First-principles data

compound & space group & system & lab value & theory & result \\
\hline
PbSi$_4$C$_5$ & I-4 & C-site N (N$_{\mathrm{C}}$) (4-fold site), 5% N-doped & - & RPBE+D3 & calculated width of the largest electronic gap close to E$_F$ 1.994 eV; calculated energy of the lowest unoccupied state relative to the highest occupied state 0.000 eV \\
beta-silicon nitride & - & N-site S (S$_{\mathrm{N}}$) (site 2 of 2), substitution level 1/24 & undoped Si3N4 (amorphous): band gap = 5.0 eV (stoichiometric) & DFT (PBE) & calculated width of the largest electronic gap close to E$_F$ 3.348 eV; calculated energy of the lowest unoccupied state relative to the highest occupied state 0.000 eV \\
InAlSb2 & R3m & - & - & DFT (PBE) & calculated width of the largest electronic gap close to E$_F$ 0.385 eV; calculated energy of the lowest unoccupied state relative to the highest occupied state 0.385 eV \\
K$_2$PtH$_4$ & I4/mmm & - & - & DFT (PBEsol) & calculated width of the largest electronic gap close to E$_F$ 2.583 eV; calculated energy of the lowest unoccupied state relative to the highest occupied state 2.583 eV \\
alpha-VSO$_5$ & - & neutral H interstitial (H$_{\mathrm{i}}$), supercell size: 28 atoms & - & DFT (PBEsol) & calculated width of the largest electronic gap close to E$_F$ 2.005 eV; calculated energy of the lowest unoccupied state relative to the highest occupied state 0.000 eV \\
calcium tungstate (CaWO$_4$) & I4$_1$/a & neutral H interstitial (H$_{\mathrm{i}}$), supercell size: 24 atoms & - & HSE06@PBE & calculated width of the largest electronic gap close to E$_F$ 3.735 eV; calculated energy of the lowest unoccupied state relative to the highest occupied state 1.892 eV; net spin magnetisation per cell 1 μ_B; largest atomic spin magnetic moment 0.667 μ_B \\
aluminum nitride (AlN) & F-43m & - & band gap = 5.34 eV (zincblende) & HSE06+D3(BJ) & calculated width of the largest electronic gap close to E$_F$ 4.570 eV; calculated energy of the lowest unoccupied state relative to the highest occupied state 4.570 eV \\
silica (SiO$_2$) & P6$_3$22 & - & SiO2 (amorphous): band gap = 8.9 eV (approximate) & DFT (PBEsol) & calculated width of the largest electronic gap close to E$_F$ 5.479 eV; calculated energy of the lowest unoccupied state relative to the highest occupied state 5.479 eV \\
SnSi & F-43m & Sn-site Ge (Ge$_{\mathrm{Sn}}$), substitution level 1/16 & - & DFT (PBEsol) & calculated width of the largest electronic gap close to E$_F$ 0.321 eV; calculated energy of the lowest unoccupied state relative to the highest occupied state 0.321 eV \\
InGaMgO$_4$ & R3m & neutral O self-interstitial (O$_{\mathrm{i}}$), supercell size: 28 atoms & - & DFT (PBEsol) & calculated width of the largest electronic gap close to E$_F$ 1.508 eV; calculated energy of the lowest unoccupied state relative to the highest occupied state 1.508 eV \\
lithium gallium selenide (LiGaSe$_2$) & Pna2$_1$ & - & band gap = 3.3 eV (powder, diffuse reflectance) & HSE06@PBE & calculated width of the largest electronic gap close to E$_F$ 3.056 eV; calculated energy of the lowest unoccupied state relative to the highest occupied state 3.056 eV \\
AlB2P3 & Cmc21 & Hg substituting for Al, 1 in 12 & - & DFT (r2SCAN) & calculated width of the largest electronic gap close to E$_F$ 1.207 eV; calculated energy of the lowest unoccupied state relative to the highest occupied state 0.000 eV \\